Simulation summary

| crystal | symmetry | case | functional | remark | highest optical phonon frequency at Γ [1/cm] | observed |
|---|---|---|---|---|---|---|
| CuAlSiSe4 | I-4 | -3% (001) biaxial strain | PBE | without LO-TO splitting | 414 | - |
| HgZnSeTe | P3m1 | - | WC | without LO-TO splitting | 212 | - |
| TaPt2Si3 | Pmc2_1 | - | PET-OMat-S (machine-learned potential) | without LO-TO splitting | 390 | - |
| rutile NiF2 | P42/mnm | +0.8% biaxial strain in the (001) plane | MACE-MPA-0 (machine-learned potential) | without LO-TO splitting | 463 | - |
| GeSiO4 | Cmmm | +2% uniaxial strain along [001] | PET-OMat-S (machine-learned potential) | without LO-TO splitting | 833 | - |
| ZrTiGe2 | P4/mmm | - | LDA | without LO-TO splitting | 288 | - |
| TiSi | Cmmm | -3.6% uniaxial strain along [001], other dimensions held | PBE | without LO-TO splitting | 390 | - |
| AlOCl | Pmmn | ε_[100] = +1%, uniaxial | MACE-MPA-0+D3(BJ) (machine-learned potential) | without LO-TO splitting | 778 | - |
| B1 PbS | - | - | r2SCAN+rVV10 | without LO-TO splitting | 77 | highest zone-centre phonon = 65 cm⁻¹ (at 300 K) |
| Zn2STe | P3m1 | - | PET-MAD-S 1.6 (machine-learned potential) | without LO-TO splitting | 291 | - |
| Pt4Ni2Ge2Si | Amm2 | - | PET-OMat-S (machine-learned potential) | without LO-TO splitting | 378 | - |
| rutile SnO2 | P4_2/mnm | ε_[100] = -0.75%, uniaxial | PBEsol | without LO-TO splitting | 739 | unstrained SnO2 (rutile (cassiterite), P42/mnm): highest zone-centre phonon = 773 cm⁻¹ (Raman) |